compound; symmetry; lab value; functional; remark; highest optical phonon frequency at Γ [1/cm]
carbon disulfide; P4_2/mnm, No. 136; CS2 (Cmce): highest zone-centre phonon = 1530 cm⁻¹ (ATR infrared); MACE-MPA-0+D3(BJ) (machine-learned potential); "doubtful: it relaxed to a cell whose proportions differ from the given one's by over 8%; without LO-TO splitting"; 1505
Ni3Co2; Cmmm, No. 65; -; r²SCAN; without LO-TO splitting; 337
In4SnTe4; Pa-3, No. 205; -; GGA-PBEsol; without LO-TO splitting; 187
Zr2WGe2; P4/mbm, No. 127; -; PET-MAD-S 1.6 (machine-learned potential); without LO-TO splitting; 281